Relaxed structures from a DFT study of Nb on Sr's site in SrTiO3 (Pm-3m)

They can include metastable forms and reference structures, such as a clean host or a free molecule. Learned potentials proposed many of the starting structures, and made any amorphous part.

A periodic cell (NbO36Sr11Ti12, charge +1, net moment 2 μB), relaxed in HSE06 with forces of up to 0.13 eV/Å left:
60
Lattice="3.9067 7.8133 3.9067 3.9067 3.9067 -7.8133 -3.9067 7.8133 -3.9067" pbc="T T T"
Ti 1.869 9.813 -9.815
Ti 1.873 13.636 -9.79
O 1.872 11.722 -9.702
O 2.023 5.789 -7.812
Sr 3.857 7.782 -7.824
O 2.003 9.747 -7.793
Sr -0.048 11.701 -7.846
Sr 3.86 11.718 -7.826
O 1.979 13.698 -7.793
Sr 3.853 15.662 -7.828
O 2.331 3.906 -6.091
Ti 1.902 5.869 -5.858
O -1.633 7.818 -5.894
O 1.82 7.785 -5.853
Ti 5.772 9.685 -5.912
Ti 1.884 9.765 -5.915
O 0.03 9.919 -5.899
O 2.104 11.728 -5.865
O 0.016 13.53 -5.883
Ti 1.875 13.659 -5.896
Ti 5.772 13.75 -5.925
O 1.806 15.663 -5.867
O 3.977 6.082 -5.826
O 3.933 9.587 -5.844
Ti -2.008 9.701 -5.788
O 5.644 11.721 -5.796
O 3.923 13.855 -5.838
O 3.967 17.372 -5.796
Nb 6.986 11.718 -4.225
Sr -0.021 11.692 -3.953
O 1.891 2.02 -3.903
O -1.838 5.83 -3.876
O 1.97 5.753 -3.926
Sr -0.028 7.817 -3.883
Sr 3.847 7.804 -3.897
O -1.817 9.791 -3.878
O 1.945 9.781 -3.9
O 5.937 9.837 -3.905
Sr 3.74 11.739 -3.905
O 1.887 13.694 -3.872
Sr 3.869 15.631 -3.914
Ti 1.884 5.83 -1.964
O 2.115 7.809 -1.984
Ti 1.874 9.771 -1.992
O 3.951 9.984 -1.984
O 3.968 13.469 -1.973
O -1.733 3.871 -1.936
O 1.778 3.869 -1.903
O 0.054 5.999 -1.918
O 0.049 9.632 -1.887
Ti 5.794 9.753 -1.926
O -1.722 11.757 -1.945
O 1.767 11.763 -1.939
Ti 1.884 13.744 -1.924
O 0.02 14.094 -1.743
O 2.036 5.88 0.021
Sr 3.869 7.807 -0.031
O 2.05 9.747 0.026
Sr 3.848 11.748 -0.007
O 3.929 9.357 2.163

A periodic cell (NbO36Sr11Ti12, charge +3), relaxed in HSE06 with forces of up to 0.19 eV/Å left:
60
Lattice="3.9067 7.8133 3.9067 3.9067 3.9067 -7.8133 -3.9067 7.8133 -3.9067" pbc="T T T"
O -0.02 10.432 -10.357
O 1.798 7.805 -9.601
Ti 2.04 13.808 -9.63
O 1.728 9.932 -7.916
O 2.616 5.306 -7.822
Sr 0.037 7.86 -7.775
O -1.801 9.632 -7.816
Sr 3.937 11.75 -7.758
O 2.098 13.588 -7.795
Sr 3.929 15.691 -7.762
Sr 0.029 11.79 -7.721
O 2.083 7.718 -6.079
O -0.013 6.029 -5.986
O 3.83 9.844 -6.02
O 2.174 15.671 -5.953
Ti -1.931 9.867 -5.88
O 3.968 5.52 -5.777
Ti 1.936 5.889 -5.77
O 5.696 7.793 -5.779
Ti 2.013 9.843 -5.832
Ti 5.922 9.85 -5.796
O -0.103 9.573 -5.72
O 1.831 11.707 -5.742
Ti 2.074 13.795 -5.732
O 3.94 13.57 -5.627
O -2.53 7.8 -5.224
Sr 0.028 3.943 -3.885
O 1.93 5.952 -3.949
Sr 0.062 7.83 -3.885
Sr 3.932 7.856 -3.87
O 2.043 9.637 -3.944
O -2.286 9.832 -3.868
O 5.623 9.823 -3.947
Sr 3.926 11.746 -3.898
Sr 0.03 11.778 -3.9
O 1.853 13.896 -3.853
Nb -3.537 8.194 -3.545
O -1.88 7.863 -2.296
O 0.002 9.892 -2.087
O 2.057 11.719 -2.108
O 2.04 3.883 -2.004
O 3.914 5.993 -2.01
Ti 1.945 9.789 -1.959
Ti 5.769 9.888 -1.984
O -0.05 5.836 -1.889
Ti -1.86 5.871 -1.939
Ti 2.06 5.946 -1.854
O 1.856 7.828 -1.871
O 3.901 9.643 -1.858
O -0.049 13.448 -1.909
O 5.576 11.702 -1.81
Ti 1.919 13.605 -1.838
Sr 0.039 3.981 0.018
O 2.004 5.764 -0.035
Sr 3.928 7.848 0.04
O 1.809 9.883 -0.014
O 2.095 13.392 -0.03
O 1.987 7.784 1.741
O 3.871 9.935 1.678
Ti 2.062 9.765 1.873

A periodic cell (NbO36Sr11Ti12, charge +1, net moment 2 μB), relaxed in DD-RSH-CAM with forces of up to 0.11 eV/Å left:
60
Lattice="3.9067 7.8133 3.9067 3.9067 3.9067 -7.8133 -3.9067 7.8133 -3.9067" pbc="T T T"
Ti 1.886 9.823 -9.815
Ti 1.881 13.637 -9.801
O 1.867 11.715 -9.694
Sr -0.033 11.716 -7.857
Sr 3.852 7.772 -7.816
O 2.007 9.742 -7.796
Sr 3.846 11.724 -7.844
O 1.98 13.688 -7.769
Sr 3.86 15.656 -7.843
O 2.397 3.905 -6.137
O -1.631 7.737 -5.907
O 1.808 7.764 -5.899
Ti 5.757 9.659 -5.926
Ti 1.869 9.785 -5.925
O 0.047 9.931 -5.914
O 2.101 11.723 -5.87
O 0.018 13.547 -5.89
Ti 1.869 13.658 -5.902
O 1.815 15.674 -5.901
Ti 1.9 5.896 -5.832
O 3.969 6.08 -5.818
O 3.935 9.582 -5.843
Ti -2.006 9.714 -5.793
O 3.939 13.847 -5.835
O 3.99 17.366 -5.838
O 5.677 11.714 -5.731
Nb 6.952 11.725 -4.189
Sr -0.02 11.69 -3.952
O -1.827 5.815 -3.871
O 1.963 5.761 -3.944
Sr -0.063 7.848 -3.886
Sr 3.83 7.795 -3.882
O 1.924 9.766 -3.91
O 5.97 9.925 -3.942
Sr 3.708 11.745 -3.894
O 5.943 13.527 -3.916
O 1.871 13.673 -3.883
Sr 3.851 15.644 -3.925
O -1.823 9.821 -3.794
Ti 1.878 5.812 -1.957
O 2.122 7.832 -1.98
Ti 1.878 9.768 -2.002
O 3.965 9.985 -2.023
O 3.986 13.433 -1.982
O -1.712 3.856 -1.919
O 1.775 3.949 -1.884
O 0.054 6.031 -1.924
O 0.057 9.627 -1.858
Ti 5.795 9.737 -1.907
O 1.766 11.734 -1.943
O -1.732 11.773 -1.907
Ti 1.888 13.771 -1.917
O 0.002 14.107 -1.715
O 5.817 9.854 -0.073
O 2.028 5.909 0.038
Sr 3.857 7.787 -0.021
O 2.071 9.739 0.041
Sr 3.841 11.754 -0.028
Ti 1.874 9.866 1.869
O 3.856 9.26 2.244

A periodic cell (NbO36Sr11Ti12, charge +3), relaxed in DD-RSH-CAM with forces of up to 0.13 eV/Å left:
60
Lattice="3.9067 7.8133 3.9067 3.9067 3.9067 -7.8133 -3.9067 7.8133 -3.9067" pbc="T T T"
O -0.011 10.445 -10.358
O 1.814 7.804 -9.607
Ti 2.045 13.804 -9.637
O 1.747 9.928 -7.919
O 2.626 5.311 -7.813
Sr 0.032 7.864 -7.775
O -1.809 9.645 -7.806
Sr 3.937 11.742 -7.753
O 2.094 13.603 -7.796
Sr 3.924 15.687 -7.761
Sr 0.033 11.782 -7.724
O 2.074 7.722 -6.059
O -0.005 6.027 -5.977
O 3.828 9.839 -6.01
Ti -1.942 9.877 -5.893
O 2.16 15.68 -5.942
O 3.977 5.523 -5.783
Ti 1.922 5.873 -5.762
O 5.707 7.789 -5.782
Ti 2.003 9.829 -5.822
Ti 5.909 9.846 -5.807
O 1.853 11.715 -5.755
O -0.099 9.591 -5.724
Ti 2.057 13.78 -5.746
O 3.941 13.582 -5.644
O -2.52 7.794 -5.209
Sr 0.024 3.937 -3.898
O 1.935 5.945 -3.945
Sr 0.053 7.836 -3.894
Sr 3.919 7.856 -3.877
O 2.028 9.652 -3.935
O -2.287 9.827 -3.859
O 5.624 9.819 -3.946
Sr 3.914 11.743 -3.901
Sr 0.032 11.777 -3.905
O 1.865 13.885 -3.861
Nb -3.532 8.2 -3.539
O -1.877 7.862 -2.293
O 0.009 9.88 -2.071
O 2.044 11.714 -2.096
O 2.036 3.888 -1.996
O 3.914 5.986 -1.996
Ti 1.943 9.789 -1.955
Ti 5.759 9.88 -2.007
O -0.041 5.838 -1.895
Ti -1.85 5.876 -1.949
Ti 2.05 5.95 -1.862
O 1.869 7.827 -1.878
O 3.903 9.653 -1.87
O -0.05 13.455 -1.915
O 5.588 11.708 -1.813
Ti 1.901 13.598 -1.847
Sr 0.029 3.978 0.025
O 2.005 5.775 -0.036
Sr 3.934 7.849 0.036
O 1.825 9.865 -0.01
O 2.086 13.393 -0.029
O 3.881 9.927 1.684
O 1.984 7.781 1.751
Ti 2.061 9.764 1.87
